r²SCAN0 predicts that hcp Tm has a V/N of 31.0 Å^3/atom. When Tm (P63/mmc) is measured, the volume is 30.10 Å³/atom (diffraction). PBE+D3 gives Ca5(BO3)3F [Cm] a lattice constant a of 8.129 angstrom, a lattice constant b of 16.077 angstrom, a c of 3.533 angstrom and a β of 100.70 deg. In experiments on Ca5(BO3)3F (Cm), a = 8.129, b = 16.051, c = 3.539 Å (diffraction structure determination, on the paper's own axes).